ZnMn3F8 in #111
functional: DFT (PBE)
maximum spin magnetic moment on a single atom: 4.938 Bohr magnetons

NbWP2Br2 in #187
functional: rev-vdW-DF2
volume per atom: 19.4 Å3/atom

PbHgOs4 in #187
functional: MACE-MPA-0 (machine-learned potential)
ΔE_f: 1.31 eV atom⁻¹

MnPS3 in C2/m
functional: DFT (PBE)
net magnetic moment μ: 0.00 μB per atom

Mn2Pb4O7 in #64
functional: DFT (r2SCAN)
net magnetic moment μ: 0.62 μB per atom

WBiLiO6 in #74, cell parameters taken from LiSbWO6
functional: DFT (r2SCAN)
directional harmonic mean hole mass ⟨1/m_h*⟩⁻¹: 2.021 m₀

TiSrB4C4 in #83
functional: PET-OMAD-S (machine-learned potential)
volume per atom: 9.6 Å3/atom

Cu3LiO2 in #166
functional: r2SCAN+rVV10
volume per atom: 12.5 Å3/atom

PdK2C2 in #164, +2.4% [0001] uniaxial strain
functional: vdW-DF-cx
remark: without LO-TO splitting
ω_max(Γ): 1758 1/cm
experimental value: unstrained PdK2C2 (P-3m1): highest zone-centre phonon 1850 cm⁻¹ (powder, Raman)

SnGeS2, nanosheet, cell parameters taken from SnGeSe2
functional: rev-vdW-DF2
ionization potential (IP): 5.49 eV

Ga4Br7 in #166
functional: DFT (PBEsol)
electron effective mass: 0.47 m₀

CdAg in #123
functional: DFT-LDA
θ_D from the mean sound velocity: 192.2 K

SnGeSiN4 in #24
functional: RPBE
remark: doubtful: it includes the strain energy of another functional's geometry
ΔE_f: 0.04 eV atom⁻¹

W3HfS4O4 in #65, -1.5% equibiaxial strain in (001)
functional: DFT (PBE)
distance from sulfur to the furthest atom in its first coordination sphere: 2.464 Å
out-of-plane strain normal to (001): 1.341 %

Al2PAs in #160
functional: PET-OMAD-S+D3(BJ) (machine-learned potential)
ΔE_f: -0.43 eV atom⁻¹

TiHf2CN2 in #44, +2.25% equibiaxial strain in (001)
functional: DFT-LDA
average DOS within approximately ±0.2 eV of the Fermi level: 0.330 states/eV per atom

ZrPtSe4 in P2/m
functional: rev-vdW-DF2
remark: doubtful: so small a gap may close between the k-points
calculated band gap: 0.10 eV

Pd3Fe2Mn in #10, cell parameters taken from MnFe2Ni3
functional: DFT (PBE)
net magnetic moment μ: 1.56 μB per atom

V2TaHfSi4 in #47, cell parameters taken from HfTaTi2Si4
functional: DFT (PBEsol)
mean nearest-neighbour (NN) spacing: 2.599 Å
mean V-site bond distance (CN = 12): 2.799 Å

GeSiO4 in #65, +1.6% equibiaxial strain in (001)
functional: SevenNet-l3i5 (machine-learned potential)
lowest zone-center optical phonon frequency (negative if imaginary): 197.6 1/cm

Sc3BSn in #221, cell parameters taken from Sc3BPb
functional: DFT (PBEsol)
VRH shear modulus G: 70.67 GPa
Hill-averaged Young's modulus: 165.2 GPa
elastic stiffness coefficient c11: 198.4 GPa
elastic stiffness coefficient c12: 25.67 GPa
elastic stiffness coefficient c44: 61.78 GPa
Hill-averaged Poisson ratio: 0.169

Li4SrSe2I2 in P4/mmm, +1.5% shear strain between [001] and [100]
functional: GW (G0W0 from PBE)
calculated minimum direct band gap: 3.852 eV

TiSi3O8 in P-4m2, -1% uniaxial strain along [001]
functional: rigid-ion Morse (force field)
strain energy per atom: 0.389 meV atom⁻¹
stress along the uniaxial loading direction (positive for tension): -0.661 GPa

beta-Li3PO4 in Pmn21
functional: TPSS
calculated band gap: 6.13 eV
experimental value: Li3PO4 (Pnma): optical gap 8.37 eV (single crystal, 78 K, optical absorption edge at K = 100 cm-1)

NaMnBi in P4/nmm, -1.5% biaxial strain in the (110) plane
functional: DFT-LDA
remark: doubtful: the gap is so narrow that the bands may be inverted
electron effective mass: 1.25 m₀

PtSnS4 in #156, -2.4% [11-20] uniaxial strain
functional: PBE+D3(BJ)
strain energy per atom: 5.341 meV atom⁻¹
stress along the uniaxial loading direction (positive for tension): -3.453 GPa

Zr3S in R-3c
functional: MACE-MPA-0 (machine-learned potential)
volume per atom: 21.6 Å3/atom

SnGeSSe, sheet
functional: DFT (PBEsol)
remark: doubtful
ionization potential (IP): 4.72 eV

NbWS2Te2 in #187
functional: r2SCAN+D3(BJ)
average DOS within approximately ±0.2 eV of the Fermi level: 0.651 states/eV per atom

Ta4Ti2N3 in C2/m
functional: MACE-MPA-0 (machine-learned potential)
volume per atom: 13.1 Å3/atom

SiGe in #6, -2% [001] uniaxial strain
functional: MACE-MPA-0 (machine-learned potential)
lowest zone-center optical phonon frequency (negative if imaginary): 78.20 1/cm

beta-Si3N4 in P63/m, +1% biaxial strain in the (0001) plane
functional: DFT (PBE)
a-axis lattice constant: 7.740 Å
lattice parameter c: 2.914 Å
density: 3.082 g cm⁻³
mean nearest-neighbour (NN) spacing: 1.753 Å
d_min(Si–first shell): 1.753 Å
distance from silicon to the furthest atom in its first coordination sphere: 1.760 Å
experimental value: unstrained Si3N4 (β, P63/m): a = 7.607, c = 2.91 Å (ceramic, sintered with BeO addition, X-ray diffraction), density 3.1 g/cm³ (ceramic, hot-pressed)